Task: estimate the r2SCAN result for TlPd₃O₄ [Fm3̄m].
Answer: rms displacement along one axis at 0 K (Tl) 0.044 Å, rms displacement along one axis at 0 K (Pd) 0.032 Å and rms displacement along one axis at 0 K (O) 0.050 Å

Q: What does r2SCAN+rVV10 give for As₂Se₂S [C2/m]?
A: The computed least direct gap is 0.85 eV.

Q: What does r2SCAN give for Sr2CuWO6 [I4/m] (at 300 K)?
A: The lattice thermal conductivity is 2.6 W/(m K), the isotopically pure lattice thermal conductivity is 2.6 W/(m K), the lattice thermal conductivity in 100 nm grains is 2.2 W/(m K), the lattice thermal diffusivity is 0.97 mm²/s, the isochoric heat capacity is 2.69 MJ/(m³ K) and the heat capacity weighted anharmonic linewidth percent of frequency is 4.2.

Q: What does r2SCAN give for BaMgP2O7 [P21/c]?
A: The rms displacement at 298 K (P, a) is 0.078 Å, the rms displacement at 298 K (P, b) is 0.069 Å, the rms displacement at 298 K (P, c) is 0.081 Å, the rms displacement at 298 K (O, a) is 0.109 Å, the rms displacement at 298 K (O, b) is 0.097 Å and the rms displacement at 298 K (O, c) is 0.108 Å.

Task: estimate the r2SCAN result for tetragonal Cu₂S.
Answer: largest Pockels coefficient 0.34 pm/V, largest n3r 13.6 pm/V and largest n3r over the permittivity along the field 1.01 pm/V

Task: estimate the r2SCAN with spin–orbit coupling result for CdZn₃O₄ [P3m1] (remark: The undoped crystal's own electrons and holes change the coefficient by 10 μV/K or more up to 10¹⁸ per cm³ at 600 K and up to 10¹⁹ at 900 K, and the second set's often at heavier doping and lower temperature too. Those values, of which some even have their sign reversed, hang on the gap, and on giving electrons and holes the same relaxation time. r2SCAN usually makes a gap too narrow. HSE06 gives these bands a gap of 1.70 eV).
Answer: undoped conductivity over relaxation time (a, 600 K) 0.027 ×10¹⁸ per Ω m s, undoped conductivity over relaxation time (a, 900 K) 0.29 ×10¹⁸ per Ω m s, undoped conductivity over relaxation time (c, 600 K) 0.027 ×10¹⁸ per Ω m s and undoped conductivity over relaxation time (c, 900 K) 0.29 ×10¹⁸ per Ω m s

Q: What does r2SCAN give for Na2MgSiO4 [Pc]?
A: The volume is 13 Å³ per atom.
Experiment gives it a volume of 12.65 Å³/atom (diffraction).

Q: What does HSE06 with spin–orbit coupling give for electrons in Bi₃AsSe₃ [P2₁/m]?
A: The Seebeck coefficient at 600 K (doping 1e+18 per cm³) is -41 μV/K, the Seebeck coefficient at 600 K (doping 1e+19 per cm³) is -127 μV/K, the Seebeck coefficient at 600 K (doping 1e+20 per cm³) is -131 μV/K and the Seebeck coefficient at 600 K (doping 1e+21 per cm³) is -58 μV/K.